r2SCAN+U fit to orders, Monte Carlo gives rhombohedral MnTcO3 (R32) an antiferromagnetic ordering temperature T_N by total-energy mapping of 436 K. r2SCAN+U fit to orders, Monte Carlo gives NiMnO2 (R-3m) (transition: Néel) an antiferromagnetic ordering temperature T_N by total-energy mapping of 279 K. r2SCAN+U fit to orders, Monte Carlo gives orthorhombic BaFe2O4 (barium monoferrite) (Cmc2_1) an antiferromagnetic ordering temperature T_N by total-energy mapping of 724 K. When BaFe2O4 (Cmc21) is measured, the Néel temperature is 880 K (orthorhombic). r2SCAN+U fit to orders, Monte Carlo gives orthorhombic Cs2MnV2O6Br2 (Cmm2) an antiferromagnetic ordering temperature T_N by total-energy mapping of 33 K. r2SCAN+U+rVV10 fit to orders, Monte Carlo predicts that cubic SrMnO3 (strontium manganese trioxide) (Pm-3m) has an antiferromagnetic ordering temperature T_N by total-energy mapping of 167 K. When SrMnO3 (Pm-3m) is measured, the Néel temperature is 240 K (cubic perovskite, G-type, approximate). r2SCAN+U fit to orders, Monte Carlo predicts that monoclinic BaMnFe3O7 (P2_1) (transition: Néel) has an antiferromagnetic ordering temperature T_N by total-energy mapping of 669 K. r2SCAN fit to orders, Monte Carlo gives tetragonal NaFeS2 (I-42d) (transition: Néel) an antiferromagnetic ordering temperature T_N by total-energy mapping of 1130 K. r2SCAN+U fit to orders, Monte Carlo predicts that tetragonal Li3MnFe2F12 (I4_1md) (transition: Néel) has an antiferromagnetic ordering temperature T_N by total-energy mapping of 91 K. r2SCAN+U fit to orders, Monte Carlo predicts that monoclinic CoF3 (cobalt(III) fluoride) (C2/c) (transition: Néel) has an antiferromagnetic ordering temperature T_N by total-energy mapping of 371 K. In the lab, CoF3 (rhombohedral) shows a Néel temperature of 460 K (G-type). r2SCAN+rVV10 fit to orders, Monte Carlo predicts that cubic K2NiOsO6 (Fm-3m) (transition: Néel) has an antiferromagnetic ordering temperature T_N by total-energy mapping of 121 K. r2SCAN+U fit to orders, Monte Carlo gives tetragonal Ba2BiCoO6 (I4/mmm) (transition: Néel) an antiferromagnetic ordering temperature T_N by total-energy mapping of 130 K. r2SCAN+rVV10 fit to orders, Monte Carlo gives Ca2Mn2SbAs3 (Imm2) (transition: Néel) an antiferromagnetic ordering temperature T_N by total-energy mapping of 313 K. r2SCAN fit to orders, Monte Carlo gives cubic RbIrTcF6 (F-43m) (transition: Néel) an antiferromagnetic ordering temperature T_N by total-energy mapping of 77 K. r2SCAN+U fit to orders, Monte Carlo predicts that rhombohedral NiTcO3 (R32) has an antiferromagnetic ordering temperature T_N by total-energy mapping of 524 K. r2SCAN+U fit to orders, Monte Carlo gives monoclinic CoF4 (cobalt(IV) fluoride) (P2_1/c) an antiferromagnetic ordering temperature T_N by total-energy mapping of 26 K. r2SCAN+U fit to orders, Monte Carlo predicts that orthorhombic FeSbO4 (iron(III) antimonate) (Pnc2) (transition: Néel) has an antiferromagnetic ordering temperature T_N by total-energy mapping of 174 K. r2SCAN+rVV10 fit to orders, Monte Carlo gives CsCrBr3 (Cmcm) an antiferromagnetic ordering temperature T_N by total-energy mapping of 65 K. r2SCAN fit to orders, Monte Carlo predicts that tetragonal CsFeO2 (I-42d) (transition: Néel) has an antiferromagnetic ordering temperature T_N by total-energy mapping of 1190 K. r2SCAN+U fit to orders, Monte Carlo gives HeCoF3 (P4/mbm) (transition: Néel) an antiferromagnetic ordering temperature T_N by total-energy mapping of 567 K. r2SCAN fit to orders, Monte Carlo predicts that Li2GeIrO6 (Pnn2) (transition: Néel) has an antiferromagnetic ordering temperature T_N by total-energy mapping of 173 K. r2SCAN+U+rVV10 fit to orders, Monte Carlo gives monoclinic MnTiCl4 (P2/m) an antiferromagnetic ordering temperature T_N by total-energy mapping of 28 K. r2SCAN+U fit to orders, Monte Carlo gives monoclinic Fe2TiO5 (iron(III) titanate) (Cc) (transition: Néel) an antiferromagnetic ordering temperature T_N by total-energy mapping of 379 K. r2SCAN+U fit to orders, Monte Carlo gives monoclinic NiFe3O5F (C2) an antiferromagnetic ordering temperature T_N by total-energy mapping of 709 K. r2SCAN+U fit to orders, Monte Carlo predicts that MnFeF5 (C2) has an antiferromagnetic ordering temperature T_N by total-energy mapping of 243 K. r2SCAN+U fit to orders, Monte Carlo predicts that cubic cobalt monoxide (Fm-3m) has an antiferromagnetic ordering temperature T_N by total-energy mapping of 283 K. When CoO (Fm-3m) is measured, the Néel temperature is 291 K (rocksalt, bulk, approximate). r2SCAN+U fit to orders, Monte Carlo gives tetragonal Rb2MgCrF6 (P4/mmm) (transition: Néel) an antiferromagnetic ordering temperature T_N by total-energy mapping of 9 K. r2SCAN fit to orders, Monte Carlo gives SrMn2P2 (I4/mmm) (transition: Néel) an antiferromagnetic ordering temperature T_N by total-energy mapping of 772 K. Experimentally, SrMn2P2 (P-3m1) has a Néel temperature of 53 K (by magnetic susceptibility, on a single crystal). r2SCAN+U fit to orders, Monte Carlo predicts that monoclinic CoFeF6 (P2/m) (transition: Néel) has an antiferromagnetic ordering temperature T_N by total-energy mapping of 559 K. r2SCAN+U fit to orders, Monte Carlo gives MnO (R-3m) (transition: Néel) an antiferromagnetic ordering temperature T_N by total-energy mapping of 152 K. Experimentally, MnO (rock-salt, Fm-3m) has a Néel temperature of 116 K (neutron diffraction). r2SCAN+U fit to orders, Monte Carlo predicts that monoclinic LiCoF4 (P2_1/c) (transition: Néel) has an antiferromagnetic ordering temperature T_N by total-energy mapping of 119 K. Experimentally, LiCoF4 (P21/c) has a Néel temperature of 150 K (by neutron diffraction, on a powder). r2SCAN+U fit to orders, Monte Carlo predicts that orthorhombic Sr2CoCrO5 (Ima2) (transition: Néel) has an antiferromagnetic ordering temperature T_N by total-energy mapping of 273 K. r2SCAN+U fit to orders, Monte Carlo gives monoclinic BiCoF6 (P2/c) (transition: Néel) an antiferromagnetic ordering temperature T_N by total-energy mapping of 26 K.